DFT results

PET-OMat-S (machine-learned potential) run on monoclinic InAl₇N₈ in Cm finished: volume per atom = 11 Å³/atom
PET-MAD-S 1.6+D3(BJ) (machine-learned potential) run on ilmenite-type MgGeO₃ finished: volume per atom = 10 Å³/atom; vs experimental value: volume = 9.67 Å³/atom (diffraction)
SevenNet-l3i5 (machine-learned potential) run on orthorhombic TaW₆ in Fmmm, -1% biaxial strain in the (010) plane finished: volume per atom = 16 Å³/atom
MACE-MPA-0 (machine-learned potential) run on tetragonal ZnNb₂Se₆ in P4₂/mnm, at 8 GPa finished: volume per atom = 22 Å³/atom
PET-OMat-S (machine-learned potential) run on orthorhombic TiNbO₄ in Cmmm finished: volume per atom = 12 Å³/atom
PBE+D3(BJ) run on trigonal PbHg₂SnO₅ in P3m1 finished: volume per atom = 16 Å³/atom
DFT-PBEsol run on tetragonal BaMn₂Bi₂ in I4/mmm, +1.2% biaxial strain in the (100) plane finished: volume per atom = 28 Å³/atom
DFT (LDA) run on rhombohedral Li₂TaNbO₆ in R3, +1.2% uniaxial strain along [0001] finished: volume per atom = 10 Å³/atom
DFT-PBEsol run on NbBSi2 in R3m, +3% biaxial strain in the (0001) plane finished: volume per atom = 14 Å³/atom
DFT (r2SCAN) run on orthorhombic IrCu₃ in Cmmm finished: volume per atom = 13 Å³/atom
DFT-PBEsol run on tetragonal Sn in P4/nmm, -2% uniaxial strain along [001] finished: volume per atom = 28 Å³/atom; vs experimental value: unstrained Sn (I41/amd): volume = 27.05 Å³/atom (diffraction)
PET-MAD-S 1.6 (machine-learned potential) run on tetragonal Zn₅Se₄Te in I-4m2 finished: volume per atom = 24 Å³/atom
DFT (r2SCAN) run on YInN2 in P4/mmm finished: volume per atom = 14 Å³/atom
DFT-PBE run on monoclinic Zn₄Se₃Te in Cm finished: volume per atom = 25 Å³/atom
SevenNet-l3i5 (machine-learned potential) run on KLaZr2O6 in P4/mmm finished: volume per atom = 15 Å³/atom
rigid-ion Morse (force field) run on tetragonal Ba₂ZrTiO₆ in P4/mmm, at 16 GPa finished: volume per atom = 13 Å³/atom
DFT-PBE run on monoclinic BaPt₂Ni₂As₆ in C2/c finished: volume per atom = 19 Å³/atom
DFT-PBE run on monoclinic Ga₃AlN₄ in Cm, +1% biaxial strain in the (100) plane finished: volume per atom = 12 Å³/atom
DFT-PBEsol run on tetragonal BaSc₂HfO₆ in I-42m finished: volume per atom = 13 Å³/atom
PBE+D3(BJ) run on trigonal Al₄Te₂SeS in P3m1 finished: volume per atom = 27 Å³/atom
DFT (r2SCAN) run on TiW in P4/mmm (remark: doubtful) finished: volume per atom = 16 Å³/atom
rigid-ion Morse (force field) run on orthorhombic Zr₃TiO₈ in Amm2, -1.5% uniaxial strain along [100] (remark: doubtful) finished: volume per atom = 11 Å³/atom
MACE-MPA-0 (machine-learned potential) run on D03 Mn₃Ga, +1.5% uniaxial strain along [110] finished: volume per atom = 12 Å³/atom
DFT (r2SCAN) run on hexagonal Ti₃Pt₃GeSi₂ in P-62m, -1% biaxial strain in the (0001) plane finished: volume per atom = 15 Å³/atom